## orthorhombic Al4 Cu1 Pd2 (Cmmm)
PBEsol results
lowest zone-center optical phonon frequency (negative if imaginary): 104.0 cm⁻¹
λ_ep: 0.324
electronic mean free path ℓ at 300 K: 14.08 nm

## orthorhombic Pd2 W1 (Immm)
WC results
N(E) within ~0.2 eV of E_F: 0.570 states/eV per atom
Fermi-surface average of v_F: 4.957 10⁵ m/s

## hexagonal Ga1 In1 O7 Zn4 (P63/mmc), +2% uniaxial strain along [1-100]
r2SCAN results
remark: without LO-TO splitting
ω_max(Γ): 636 cm⁻¹

## rhombohedral tungsten disulfide
LDA results
cell volume per atom: 17.1 Å3/atom
measured: volume 17.74 Å³/atom (diffraction)

## Al2In2N2PAs (Pmm2), +2% biaxial strain in the (100) plane, other dimensions held
r2SCAN results
lowest zone-center optical phonon frequency (negative if imaginary): 83.59 cm⁻¹

## tetragonal Cu2 S4 Si1 Sr1 (I-42m), +3.6% biaxial strain in the (001) plane, other dimensions held
HSE06 results
lowest zone-center optical phonon frequency (negative if imaginary): 26.67 cm⁻¹

## trigonal Ag1 F6 K1 Zr1 (P312)
HSE06 results
electron effective mass m*: 0.73 m₀

## tetragonal Co5 Nb1 Ti4 (P4/mmm)
MS-B86bl results
remark: doubtful: it includes the strain energy of another functional's geometry
enthalpy of formation: -0.40 eV/atom

## cubic niobium (Im-3m), +1.5% uniaxial strain along [001]
vdW-DF2 results
cell volume per atom: 19.3 Å3/atom
measured: unstrained Nb (Im-3m): volume 17.98 Å³/atom (diffraction)

## trigonal Ge1 I1 O6 Rb1 (P312)
PBEsol results
calculated band gap E_g: 2.64 eV

## La6LuScO2 (Fm-3m)
HISS+SOC results
N(E) within ~0.2 eV of E_F: 0.652 states/eV per atom

## Ti3O4 (I4/mmm)
HSE06 results
cell volume per atom: 9.8 Å3/atom

## tetragonal Mg1 Pt2 Sc1 Y1 (I-4m2), +1.5% biaxial strain in the (001) plane, other dimensions held
optB88-vdW results
N(E) within ~0.2 eV of E_F: 0.747 states/eV per atom

## rhombohedral yttrium orthoaluminate (R-3)
PET-OMat-S (machine-learned potential) results
lowest zone-center optical phonon frequency (negative if imaginary): 184.8 cm⁻¹

## tetragonal ordered Cd0.5Zn0.5SnAs2 (I-4), at 6 GPa
HSE06 results
calculated band gap E_g: 0.87 eV

## tetragonal Ag2 Ba1 S4 Si1 (I-42m)
optB88-vdW results
cell volume per atom: 23.6 Å3/atom

## cubic Cu1 Pt1 Zr6 (Pm-3)
MACE-MPA-0 (machine-learned potential) results
incompressibility: 125 GPa

## tetragonal Ag1 Al1 Cu1 Ga1 O4 (I-4)
PBEsol+U results
cell volume per atom: 12.1 Å3/atom

## tetragonal Ag1 As1 Ga2 Se2 (I-4m2)
LDA results
enthalpy of formation: -0.34 eV/atom

## tetragonal zirconium nitride bromide (P4/nmm)
HSE06 results
calculated min. direct gap: 3.416 eV

## Pb3Sn2S3Se2 (R3m), at 1 GPa
r2SCAN results
cell parameter a: 4.212 Å
c-axis lattice parameter: 51.58 Å
density: 6.997 g cm⁻³
mean NN distance: 2.947 Å
minimum first-shell coordination distance d_min of Se: 2.996 Å
distance from selenium to the furthest atom in its first coordination sphere: 3.043 Å

## monoclinic Hg3 S4 Se2 Zn3 (Cm)
HISS results
calculated band gap E_g: 1.81 eV

## GaB2As3 (Imm2)
OFR2 results
calculated band gap E_g: 0.66 eV

## tetragonal Hf1 Hg1 Ti1 (P4/nmm)
r2SCAN results
remark: without LO-TO splitting
ω_max(Γ): 244 cm⁻¹